Simulation summary

ordered BaMg$_{0.125}$Zn$_{1.875}$O$_3$ (space group Fmm2, No. 42) by r2SCANh -> net moment 0.00 μB/atom
V$_3$TaC (203) surface (space group Pnma, No. 62) by PBEsol -> work function 4.14 eV
MgSiAsP (space group Cc) by HSE06 -> calculated least direct gap 1.86 eV, calculated band gap with spin-orbit coupling 1.84 eV, density 2.98 g/cm³, energy above competing phases 3 meV/atom
Ni$_7$Hf$_2$ (space group C2/m, No. 12) by r2SCAN -> shear modulus 85 GPa, Young's modulus 226 GPa
CoAgPO$_4$ (space group P-1, No. 2) by r2SCAN+U -> volume 11.7 Å³/atom; vs experiment: volume = 11.54 Å³/atom (diffraction)
SnCdLi$_2$S$_4$ (space group Pmn2$_1$, No. 31) by HSE06+D3 -> calculated band gap 3.20 eV; vs experiment: band gap = 3.26 eV (orthorhombic)
La$_2$C$_2$Se (space group C2/c, No. 15) by r2SCAN -> bulk modulus 74 GPa
Ag2CuAsO4 (space group P1), interstitial Zn by the study of a defect (r2SCAN, against HSE06's band edges) -> defect's formation energy in mid-gap, under the growth that favours it 2.07 eV, interstitial's formation energy in mid-gap, from its element -0.72 eV
orthorhombic LaInO3 (space group Pnma) by HSE06 -> net moment 0.00 μB/atom
Cu$_4$YSi$_2$ (151) surface (space group Cmmm, No. 65) by r2SCAN -> surface energy 1.53 J/m2
CuMg$_2$Sc (space group Cmcm, No. 63), N interstitial ($\mathrm{N_{i}}$) by r2SCAN -> binding energy of one added N atom 2.37 eV, volume that one added N atom takes up 0.0 Å³, change of the cell's net moment with one N atom added 0.00 μB
HgAg$_2$GeTe$_2$S$_2$ (110) surface (space group C2, No. 5) by r2SCAN -> surface energy 0.17 J/m2
Sc$_4$TeS$_2$ (001) surface (space group Cmcm, No. 63) by r2SCAN+rVV10 -> work function 3.41 eV
BaSe3 (space group P-421m) by r2SCAN+rVV10 -> energy of formation -1.27 eV/atom
NiHf$_3$C (010) surface (space group Cmcm, No. 63), no spin by r2SCAN -> surface energy 2.25 J/m2
cuprite Cu$_2$O, substitutional As impurity at the O site ($\mathrm{As_{O}}$) by r2SCAN, against HSE06's band edges -> defect's acceptor level, above the valence-band top 1.39 eV, defect's deepest level, from the nearer band edge 0.82 eV